Computed values

At the PBE level, TlAl3Mg10 (No. 8) shows an atomic volume of 22.0 Å^3/atom.

According to r2SCAN+D3(BJ), H2TeO4 (No. 19) has an electron effective mass m* of 0.57 m0.

At the PBE level, Sr2MnVO6 (P4/mmm) (at 4 GPa) shows a mean density of states in a window of roughly ±0.2 eV centred on E_F of 0.209 states/eV per atom and a spin polarization around the Fermi energy of -27.27 %.

At the PBE level, PbSnLi2I6 (No. 123) shows a m_h* (harmonic average over directions) of 0.054 m0.

At the r2SCAN level, Ru3Ir2Co (P-3m1) (+0.75% uniaxial strain along [0001]) shows a net magnetization of 0.38 μ_B/atom.

According to GFN1-xTB (tight binding), Mo3TaS8 (No. 187) has a second-order elastic constant C33 of 86.78 GPa and a second-order elastic constant C44 of 6.46 GPa.

At the GFN1-xTB (tight binding) level, WSe3 (No. 191) shows a mean density of states in a window of roughly ±0.4 eV centred on E_F of 0.520 states/eV per atom.

At the LDA level, TiNbN2 (P4/mmm) (remark: doubtful) shows an average electron speed at the Fermi level of 7.804 10⁵ m/s.

At the r2SCAN level, Cu2GaAlO4 (P-3m1) shows a formation energy from the elements of -1.87 eV atom⁻¹.

According to PBEsol, Co3LiO6 (No. 12) (-1% biaxial strain in the (001) plane) has a cell length a of 4.769 angstrom, a b-axis length of 8.231 angstrom, a length of lattice vector c of 5.124 angstrom, a ρ of 4.861 g/cm^3, an avg. NN distance r_NN of 1.880 angstrom and a minimum first-shell coordination distance d_min of Li of 2.126 angstrom.

At the PBEsol level, InGa2Sb3 (Imm2) (-2% biaxial strain in the (001) plane) shows a cell length a of 4.328 angstrom, a b-axis length of 12.99 angstrom, a length of lattice vector c of 6.371 angstrom, a ρ of 5.746 g/cm^3, an avg. NN distance r_NN of 2.655 angstrom and a minimum first-shell coordination distance d_min of Sb of 2.628 angstrom.

At the HSE06 level, CuZn2As2O8 (P-1) shows a calculated bandgap energy of 3.83 eV.

At the GFN1-xTB (tight binding) level, GaInP2 (No. 156) (-2.25% biaxial strain in the (10-10) plane) shows an energy relative to the unstrained structure of 10.03 meV per atom and a mean in-plane stress σ_∥ (positive = tensile) of -3.025 GPa.

At the r2SCAN level, a sheet of MoS2 (+1.6% uniaxial strain in its plane, at right angles to a shortest lattice vector) shows a wavenumber of the lowest-lying optical phonon at the Brillouin zone centre (negative if imaginary) of 277.1 cm⁻¹.

According to optB88-vdW, VMgSrO4 (No. 107) (at 10 GPa) has a calculated bandgap energy of 0.00 eV.

At the PET-OMat-S (machine-learned potential) level, Ni2CoFe (No. 25) shows an atomic volume of 11.0 Å^3/atom.

According to r2SCAN, PbZn2SeTe2 (Imm2) has a formation energy from the elements of -0.48 eV atom⁻¹.

At the LDA level, B2 CoAl (Pm-3m) shows a mean density of states in a window of roughly ±0.2 eV centred on E_F of 0.413 states/eV per atom and an average electron speed at the Fermi level of 2.969 10⁵ m/s.

At the PBE level, HfTiSi (No. 194) (-1.2% biaxial strain in the (0001) plane) (remark: doubtful) shows a mean density of states in a window of roughly ±0.2 eV centred on E_F of 0.367 states/eV per atom.

According to r2SCAN, Cr4CdBaO8 (No. 44) has a net magnetization of 0.86 μ_B/atom.

According to PBE, Sn4S2SeTe (No. 65) has a formation energy from the elements of -0.34 eV atom⁻¹.

At the LAK level, A15 Cr3Si shows a calculated bandgap energy of 0.00 eV. As measured, it has a band gap of 0 eV (A15, metallic, no gap).

At the SevenNet-0 (machine-learned potential) level, SnZrBa2O6 (No. 123) shows a B_0 of 146 GPa.

At the PBEsol level, ZrTe (No. 225) shows an atomic volume of 24.2 Å^3/atom. In experiments on ZrTe (P-6m2), the volume is 23.68 Å³/atom (diffraction).

At the PBE level, InCaLiF6 (No. 163) shows an atomic volume of 13.8 Å^3/atom.

At the PBE level, fcc Co (remark: doubtful) shows a B_0 of 214 GPa. When Co (Fm-3m) is measured, the bulk modulus is 182 GPa (300 K).

At the r2SCAN+D3(BJ)-ATM level, WS2 (P63/mmc) (+3% biaxial strain in the (0001) plane) (remark: without LO-TO splitting) shows a highest phonon wavenumber at q = 0 (without LO–TO splitting) of 426 cm⁻¹. In experiments on WS2 (P63/mmc), the highest zone-centre phonon is 438 cm⁻¹ (at 300 K, by infrared reflectance, on a pressed pellet).

At the SevenNet-0 (machine-learned potential) level, Pb2YBiO6 (P4/mmm) shows a formation energy from the elements of -1.51 eV atom⁻¹.

At the LDA level, As3Sb (No. 6) shows a B_0 of 56 GPa.

According to HSE06@PBE, CdCO3 (No. 62) has a calculated bandgap energy of 4.18 eV.

According to RPBE, Nb2TaP3 (No. 139) (remark: doubtful: it includes the strain energy of another functional's geometry) has a formation energy from the elements of -0.55 eV atom⁻¹.

At the MACE-MPA-0 (machine-learned potential) level, SnSiO4 (No. 150) shows a wavenumber of the lowest-lying optical phonon at the Brillouin zone centre (negative if imaginary) of -86.19 cm⁻¹.